## NaYbSe₂ (space group P6₃/mmc)
r2SCAN+rVV10 results
net magnetic moment μ: 0.00 μB/atom
experiment: NaYbSe2 (R-3m): saturation moment per atom = 0.375 μB (single crystal, in a saturating field, in the basal plane, 0.47 K, high-field magnetization)

## CsAg2TiCl8 (space group P-1)
r2SCAN+rVV10 results
net magnetic moment μ: 0.00 μB/atom